DFT results

When triclinic molybdenum triselenide (P1̄, triclinic) is calculated with r2SCAN+rVV10, the atomic volume is 21 A^3/atom.

When tetragonal CuMn₃Ba₂As₃Te (P4/nmm, tetragonal) is calculated with r²SCAN, the modulus of elasticity in shear is 23 GPa and the tensile modulus is 59 GPa.

When triclinic WGa₂CaTe₆ (P1, triclinic) is calculated with r²SCAN, the ΔH_f is -0.5 eV atom⁻¹.

We ran GGA-PBEsol on hexagonal strontium dicarbide (P6̄m2, hexagonal) and found that its ΔH_f is 0.2 eV atom⁻¹. When SrC2 (I4/mmm) is measured, the formation enthalpy is -18 kcal/mol (298 K).

We ran r2SCAN+D4 on monoclinic La₂I₃Br₂ (P2₁/m, monoclinic) and found that its mass density is 5.24 g/cm3 and its formation energy with respect to competing phases is -4 meV atom⁻¹.

We ran r2SCAN+rVV10 on Na15Sn4IO18F2 (P2) and found that its B_0 is 76 GPa.

When B-tantalum(V) oxide (C2/c, monoclinic) is calculated with r2SCAN+rVV10, the net spin moment is 0.0 μ_B/atom.

When Sc4BN5 (P21) is calculated with r²SCAN, the atomic volume is 11 A^3/atom.

We ran r2SCAN+U on AlVO(BO3) (P21/c) and found that its E(lowest non-FM order) − E(FM) is -97 meV per magnetic atom.

We ran r²SCAN on tetragonal Cu₂Mn₄BaKAs₅ (I4mm, tetragonal) and found that its net spin moment is 0.0 μ_B/atom.

We ran r²SCAN on tetragonal Sn₆IrRu (I4₁22, tetragonal) and found that its ΔH_f is -0.1 eV atom⁻¹.

We ran r²SCAN on orthorhombic potassium fluoroselenite (Pnma, orthorhombic) and found that its mass density is 3.19 g/cm3 and its crystal binding energy relative to isolated atoms is 3.62 eV atom⁻¹.

We ran r2SCAN+rVV10 on tetragonal HgS₂ (P4̄2₁m, tetragonal) and found that its atomic volume is 22 A^3/atom.

When the (2-1-12) surface of Mn3CrTe6 (P-31c) is calculated with r²SCAN, the E_surf is 0.3 J/m2.

When monoclinic tripotassium hydrogen diselenate (C2/m, monoclinic) is calculated with r²SCAN, the B_0 is 26 GPa.

We ran r2SCAN+U on monoclinic Co₂Ca₃O₅ (P2/m, monoclinic) and found that its net spin moment is 0.0 μ_B/atom.

We ran r2SCAN+U on Fe2GeO5 (P-1) and found that its E(trial's own order) − E(lowest order found, collinear or not) is 0.0 meV per magnetic atom, its non-collinear energy gain ΔE at fixed cell and atomic positions is 0.0 meV per magnetic atom, its E(lowest collinear) − E(noncollinear) is 0.0 meV per magnetic atom, its stabilisation energy of non-coplanar magnetic order with respect to the lowest-energy planar or collinear order is 0.0 meV per magnetic atom, its ΔE = E(FM) − E(lowest order, noncollinear included) is 48 meV per magnetic atom and its magnetization allowing for noncollinear spins is 0.00 T.

We ran r²SCAN on tetragonal Al₂Sb (I4/mmm, tetragonal) (nonmagnetic calculation) and found that its ΔH_f is 0.2 eV atom⁻¹.

When Ti2GeO3 (Imm2) is calculated with r2SCAN+U, the mass density is 4.60 g/cm3, the formation energy with respect to competing phases is 157 meV atom⁻¹ and the density of states at the Fermi level is 0.06 per eV per atom.

When monoclinic CrTi₃C (C2, monoclinic) is calculated with r²SCAN, the net spin moment is 0.0 μ_B/atom.

When hexagonal TaScN₂ (P6₃/mmc, hexagonal) is calculated with r²SCAN, the ΔH_f is -1.9 eV atom⁻¹.

We ran r²SCAN on orthorhombic Mn₂MoB₄ (Immm, orthorhombic) and found that its net spin moment is 0.6 μ_B/atom.

We ran r²SCAN on hexagonal diiron phosphide (P6̄2m, hexagonal) and found that its maximum local magnetic moment is 2.46 μ_B, its magnetisation μ_0M is 1.11 T, its abs((N_↑ − N_↓)/(N_↑ + N_↓)) at E_F is 62 % and its E(lowest non-FM order) − E(FM) is 35 meV per magnetic atom. Measurements on it find an ordered moment of 0.92 μB (single crystal, for Fe, 77 K, polarized neutron diffraction at liquid-nitrogen temperature) and a saturation moment per atom of 0.9567 μB (hexagonal Fe2P type, magnetisation).

When a (011̄2)-oriented surface of rhombohedral boron subphosphide (R3̄m, rhombohedral) is calculated with r²SCAN, the E_surf is 2.7 J/m2.